Calculated properties

Task: estimate the PET-MAD-S 1.6 (machine-learned potential) result for orthorhombic HfV₂C₂ [Immm, no. 71] (remark: without LO-TO splitting).
Answer: highest phonon wavenumber at q = 0 (without LO–TO splitting) 653 1/cm

Q: What does rVV10 give for monoclinic C₅H₄I₂OS₂ [C2/c, no. 15] (remark: without LO-TO splitting)?
A: The highest phonon wavenumber at q = 0 (without LO–TO splitting) is 3105 1/cm.

Q: What does rVV10 give for C12H12S4 [P21/c] (at 2 GPa) (remark: without LO-TO splitting)?
A: The highest phonon wavenumber at q = 0 (without LO–TO splitting) is 3041 1/cm.

Q: What does BLYP give for hexagonal AsSeF [P6₃mc, no. 186] (remark: doubtful: it relaxed to a cell whose proportions differ from the given one's by over 8%; without LO-TO splitting)?
A: The highest phonon wavenumber at q = 0 (without LO–TO splitting) is 299 1/cm.

Task: estimate the PET-OMat-S (machine-learned potential) result for rhombohedral Pb₃SnZnTe₅ [R3m, no. 160] (remark: without LO-TO splitting).
Answer: highest phonon wavenumber at q = 0 (without LO–TO splitting) 135 1/cm

Task: estimate the DFT-HSE06 result for Ta2AuNiCu2In2 [P-4m2] (remark: without LO-TO splitting).
Answer: highest phonon wavenumber at q = 0 (without LO–TO splitting) 203 1/cm

Task: estimate the PET-OMat-S (machine-learned potential) result for hexagonal Ir₇Pd₂ [P6̄2m, no. 189] (remark: without LO-TO splitting).
Answer: highest phonon wavenumber at q = 0 (without LO–TO splitting) 213 1/cm

Task: estimate the SevenNet-l3i5 (machine-learned potential) result for tetragonal Sr₂HfPt₄Ga₃ [P4̄m2, no. 115] (remark: without LO-TO splitting).
Answer: highest phonon wavenumber at q = 0 (without LO–TO splitting) 187 1/cm

Task: estimate the SevenNet-0 (machine-learned potential) result for hexagonal YAl₂Ga₆ [P6/mmm, no. 191] (remark: without LO-TO splitting).
Answer: highest phonon wavenumber at q = 0 (without LO–TO splitting) 194 1/cm

Task: estimate the DFT-PBEsol result for rhombohedral MgTi₂C [R3m, no. 160] (remark: without LO-TO splitting).
Answer: highest phonon wavenumber at q = 0 (without LO–TO splitting) 656 1/cm

Q: What does rSCAN give for tetragonal CoPt₃ [P4/mmm, no. 123] (remark: without LO-TO splitting)?
A: The highest phonon wavenumber at q = 0 (without LO–TO splitting) is 240 1/cm.

Task: estimate the r²SCAN+D3(BJ) result for tetragonal CS₂ [P4₂/mnm, no. 136] (remark: without LO-TO splitting).
Answer: highest phonon wavenumber at q = 0 (without LO–TO splitting) 1543 1/cm
Measurements on CS2 (Cmce) find a highest zone-centre phonon of 1530 cm⁻¹ (ATR infrared).

Task: estimate the rVV10 result for C8H6S2 [P21/c] (+2.4% shear strain between [001] and [010]) (remark: without LO-TO splitting).
Answer: highest phonon wavenumber at q = 0 (without LO–TO splitting) 3166 1/cm

Task: estimate the DFT-PBEsol result for MnRh2In [P4/mmm] (-2% biaxial strain in the (001) plane) (remark: without LO-TO splitting).
Answer: highest phonon wavenumber at q = 0 (without LO–TO splitting) 257 1/cm

Q: What does DFT-PBEsol give for monoclinic MoIr₃Mn₂ [C2/m, no. 12] (remark: not the ground state; without LO-TO splitting)?
A: The highest phonon wavenumber at q = 0 (without LO–TO splitting) is 257 1/cm.

Q: What does SevenNet-l3i5 (machine-learned potential) give for tetragonal ordered Mg₀.₈Cd₀.₂S₀.₈Te₀.₂ [I4/m, no. 87] (remark: without LO-TO splitting)?
A: The highest phonon wavenumber at q = 0 (without LO–TO splitting) is 276 1/cm.